DFT results

[PBE] Os4GeSi3 [R3], -1.5% (11-20) biaxial strain (remark: doubtful): reciprocal of the direction-averaged inverse hole effective mass = 1.302 m0
[PBEsol] NaMgBO3 [C2/c]: reciprocal of the direction-averaged inverse hole effective mass = 1.600 m0
[LAK] TiMoSe2Te2 [P-6m2], +1.6% biaxial strain in the (0001) plane: electronic DOS in a window of about ±0.2 eV centered on the Fermi energy = 0.303 states/eV per atom
[PET-OMat-S (machine-learned potential)] CoCu2Al [R-3m]: elastic constant C44 = 47.48 GPa, Hill-averaged Poisson ratio = 0.348, polycrystalline longitudinal sound velocity = 5.308 km s⁻¹, transverse elastic wave velocity in the polycrystal = 2.562 km s⁻¹, Debye temperature derived from elastic moduli = 370.5 K
[PBEsol] Mg2CdZnO4 [P3m1], ordered, space group P3m1, 40% unlike pairs: calculated E_gap = 0.9 eV
[PBE] Ni2ZrTiO6 [R3]: average volume per atom = 11 Å³ per atom
[HSEsol] IrSbSe [Pca21], on the lattice of IrSbS: calculated E_gap = 1.4 eV
[PBE+U] Rb4Fe3HgF12 [R-3m]: magnetic moment = 0.6 μ_B/atom
[PBEsol] BiSbTe3, ultrathin sheet: ionization potential (IP) = 5.2 eV
[SevenNet-0 (machine-learned potential)] Ga3Al5N8 [P3m1], ordered, space group P3m1, 38% unlike pairs: heat of formation = -1.1 eV per atom
[PBEsol] In2Ga2As3Sb [R3m], +1.5% uniaxial strain along [0001]: calculated E_gap = 0.0 eV
[PBE+D3(BJ)] Se [P3_121]: lattice constant a = 4.066 Å, unit-cell parameter c = 5.130 Å, volumetric mass density = 5.357 g cm⁻³, average nearest-neighbor distance = 2.441 Å, distance from selenium to the closest atom in its first coordination shell = 2.441 Å, largest Se–ligand distance in the first coordination shell = 2.441 Å [measured: a = 4.36 Å (γ, hexagonal), density = 4.8088 g/cm³ (trigonal gray, X-ray density)]
[rev-vdW-DF2] AgTlAsCl [P3m1], at 2 GPa: lattice constant a = 4.341 Å, unit-cell parameter c = 6.925 Å, volumetric mass density = 6.211 g cm⁻³, average nearest-neighbor distance = 2.654 Å, average nearest-neighbor distance at the 3-coordinate Ag site = 2.507 Å
[PBEsol] LiAlPBr [P63mc]: heat of formation = -0.2 eV per atom
[PBEsol] RuSi [P2_13], in the unit cell of FeSi: wavenumber of the lowest-lying optical phonon at the Brillouin zone centre (negative if imaginary) = 210.1 cm^-1
[PBEsol] Hf2Ag [Cmmm]: electronic DOS in a window of about ±0.4 eV centered on the Fermi energy = 1.209 states/eV per atom
[HSE06] Sr3HfTi2O9 [P4/mmm]: calculated smallest direct gap = 3.562 eV
[LDA] Ga3PAs2 [P3m1]: B_0 = 79 GPa
[PBE] Cd4S3Se [P-43m], +1% uniaxial strain along [110]: average volume per atom = 27 Å³ per atom
[WC] AgLiSe [P4/mmm]: calculated E_gap = 0.0 eV
[PET-OMat-S (machine-learned potential)] TaNbAl6 [P4/mmm]: average volume per atom = 16 Å³ per atom
[LDA] WMoP2Br2 [P-6m2]: electronic DOS in a window of about ±0.2 eV centered on the Fermi energy = 0.892 states/eV per atom
[r²SCAN+D3(BJ)] stishovite (SiO2): average volume per atom = 8 Å³ per atom [measured: volume = 7.79 Å³/atom (diffraction)]
[PBE] 19H-SiC [P3m1], +2.25% (11-20) biaxial strain: calculated smallest direct gap = 2.964 eV [measured: unstrained SiC (3C, F-43m): smallest direct gap = 6.0 eV (298 K)]